Q: What does r2SCAN+rVV10 give for rhombohedral At4Ba8BiSb3 (space group R-3m, rhombohedral)?
A: The quadrupole coupling size (Sb) is 63.2 MHz and the highest NQR line (Sb) is 18.9 MHz.

Task: estimate the r2SCAN meta-GGA result for monoclinic AsBaO5Pd (space group C2/c, monoclinic).
Answer: hole mass (at 16° from [10−1]) 2.7 m_e, hole mass (at 11° from [101]) 3.9 m_e and hole mass (along b) 4.0 m_e

Task: estimate the r2SCAN meta-GGA result for cubic CeCu2In (space group Fm-3m, cubic).
Answer: bulk modulus 80 GPa
In the lab, it shows a bulk modulus of 97 GPa (295 K, powder X-ray diffraction under pressure).

Q: What does r2SCAN meta-GGA give for Y2AgSe (space group Cmcm)?
A: The reflectance (450 nm) is 28 %, the reflectance (550 nm) is 43 %, the reflectance (633 nm) is 58 % and the reflectance (650 nm) is 59 %.

Task: estimate the r2SCAN meta-GGA result for tetragonal InNiPt2 (space group I4/mmm, tetragonal).
Answer: resistivity times mean free path along worst axis 11.8 ×10⁻¹⁶ Ω m² and spin polarisation of current 50 %

Task: estimate the r2SCAN+U result for monoclinic GaMoO5Sr (space group C2/c, monoclinic).
Answer: energy above hull 66 meV/atom and density 5.13 g/cm³

Q: What does r2SCAN meta-GGA give for orthorhombic Ba3N4W (space group Pmn21, orthorhombic)?
A: The electron mass (along c) is 0.72 m_e, the electron mass (along a) is 0.97 m_e and the electron mass (along b) is 1.4 m_e.

Q: What does r2SCAN meta-GGA give for tetragonal Ir4LaZn8 (space group I4/mmm, tetragonal)?
A: The formation energy is -0.38 eV/atom.

Q: What does r2SCAN+U+rVV10 give for NaMnI3 (space group P21/m)?
A: The electron mass (along b) is 0.54 m_e.

Q: What does r2SCAN meta-GGA give for tetragonal InIr5Ti4 (space group P4/mmm, tetragonal)?
A: The field gradient Vzz (In) is -3.38 ×10²¹ V/m², the field gradient's asymmetry (In) is 0.00, the quadrupole coupling size (In) is 63.0 MHz and the highest NQR line (In) is 10.5 MHz.

Task: estimate the r2SCAN+rVV10 result for trigonal Br6Li2Se (space group P-31m, trigonal).
Answer: energy above hull 5 meV/atom, cohesive energy 2.51 eV/atom and density 4.05 g/cm³

Q: What does r2SCAN meta-GGA give for orthorhombic NaNbO3 (space group Pmn21, orthorhombic)?
A: The nearest neighbours (Nb–O) is 1.89 Å and the nearest neighbours (Na–O) is 2.30 Å.

Q: What does r2SCAN meta-GGA give for rhombohedral Au2GaMg4 (space group R-3m, rhombohedral)?
A: The permittivity at 633 nm (ε1) is -28 and the permittivity at 633 nm (ε2) is 24.

Task: estimate the r2SCAN meta-GGA result for tetragonal Ca2Ga3SnZn4 (space group P-4m2, tetragonal).
Answer: field gradient Vzz (Ca) 1.31 ×10²¹ V/m², field gradient's asymmetry (Ca) 0.20, quadrupole coupling size (Ca) 1.30 MHz, highest NQR line (Ca) 0.277 MHz, field gradient Vzz (Sn) -11.1 ×10²¹ V/m² and field gradient's asymmetry (Sn) 0.00

Q: What does r2SCAN meta-GGA give for orthorhombic Ge2LaSr (space group Pmc21, orthorhombic) (remark: metallic, and in good metals electrons carry most of the heat)?
A: The bulk over shear modulus is 1.43, the longitudinal sound speed is 4.27 km/s, the transverse sound speed is 2.57 km/s, the mean sound speed is 2.84 km/s, the Debye temperature is 280 K and the minimum lattice thermal conductivity is 0.57 W/(m K).

Q: What does r2SCAN meta-GGA give for rhombohedral Co9Hf2Y (space group R-3m, rhombohedral)?
A: The volume is 13.6 Å³/atom.